Na2LiTl3Cu2In2S10 (space group C2) was studied in HSE06, where its calculated Eg^dir equals 1.09 eV and its calculated Eg (with SOC) equals 1.10 eV.

Within r2SCAN, Ba2HfZrO6 (space group No. 225) is found to have a calculated Eg^dir of 3.91 eV.

CaO (space group P4/mmm) was studied in HSE06, where its calculated Eg^dir equals 4.16 eV. In experiments on CaO (NaCl type, Fm-3m), the smallest direct gap is 6.88 eV (single crystal, 2 K, direct gap at X point).

Y3BiO6 (space group No. 206) was studied in HSE06, where its calculated Eg^dir equals 3.53 eV, its calculated Eg (with SOC) equals 3.25 eV, its mass density equals 6.18 g/cc and its decomposition energy ΔEd (compound minus competing phases) equals 42 meV per atom.

Within r2SCAN, CdSiP2 (space group I-42d) is found to have a calculated Eg^dir of 1.61 eV. In the lab, it shows a smallest direct gap of 2.65 eV (298 K).

Within HSE06, PbCdTeO6 (space group P-31c) is found to have a calculated Eg^dir of 2.29 eV.

Ba2Sr4Hf3O10S2 (space group No. 64) was studied in HSE06, where its calculated Eg^dir equals 3.92 eV.

Rb2Ti2O5 (space group No. 64) was studied in r2SCAN, where its calculated Eg^dir equals 4.28 eV.

CsCaGaTe3 (space group Cmcm) was studied in HSE06+D3, where its calculated Eg^dir equals 1.41 eV, its calculated Eg (with SOC) equals 1.24 eV, its mass density equals 4.95 g/cc and its decomposition energy ΔEd (compound minus competing phases) equals 42 meV per atom.

Sr6Zn3Ga2Ge2Se16 (space group No. 199) was studied in HSE06, where its calculated Eg^dir equals 2.60 eV.

perovskite BiInO3 (space group No. 33) was studied in HSE06, where its calculated Eg^dir equals 4.37 eV, its mass density equals 8.71 g/cc and its decomposition energy ΔEd (compound minus competing phases) equals 44 meV per atom.

Cu3Mg2VO6 (space group No. 12) was studied in HSE06, where its calculated Eg^dir equals 1.04 eV.

WMoO6 (space group No. 11) was studied in r2SCAN+U+rVV10, where its calculated Eg^dir equals 2.80 eV.

Co2ScO2(BO3) (space group No. 55) was studied in HSE06, where its calculated Eg^dir equals 4.18 eV.

InAl2BO6 (space group No. 62) was studied in HSE06, where its calculated Eg^dir equals 5.47 eV.

Within r2SCAN, PbO (space group P4/nmm) is found to have a calculated Eg^dir of 2.53 eV and a calculated Eg (with SOC) of 1.79 eV. Experimentally, PbO (P4/nmm) has a smallest direct gap of 2.84 eV (300 K, optical absorption) and a band gap of 1.9 eV (tetragonal, indirect).

Cd2InGaGe2N6 (space group No. 33) was studied in r2SCAN, where its calculated Eg^dir equals 1.23 eV.

Within HSE06, Lu2Co2O7 (space group No. 227) is found to have a calculated Eg^dir of 2.22 eV.

Cu3Ge2Nb2O12 (space group No. 201) was studied in r2SCANh, where its calculated Eg^dir equals 2.99 eV, its calculated Eg (with SOC) equals 2.99 eV, its mass density equals 6.06 g/cc and its decomposition energy ΔEd (compound minus competing phases) equals 29 meV per atom.

Ca2HfZrO6 (space group No. 14) was studied in r2SCAN, where its calculated Eg^dir equals 4.77 eV.

Ba4Sb2O (space group I4mm) was studied in HSE06, where its calculated Eg^dir equals 1.20 eV.

TlLaMgTeO6 (space group P4/nmm) was studied in HSE06, where its calculated Eg^dir equals 4.44 eV and its calculated Eg (with SOC) equals 2.98 eV.

La2Mo3O12 (space group No. 15) was studied in r2SCANh, where its calculated Eg^dir equals 4.95 eV, its calculated Eg (with SOC) equals 4.94 eV, its mass density equals 4.89 g/cc and its decomposition energy ΔEd (compound minus competing phases) equals -7 meV per atom. Experiment gives it a band gap of 3.6 eV (crystalline La2Mo3O12 with isolated MoO4 tetrahedra, powder, diffuse reflectance) and a density of 4.77 g/cm³ (given as specific gravity).

Within r2SCAN, AgNiF3 (space group No. 63) is found to have a calculated Eg^dir of 2.02 eV.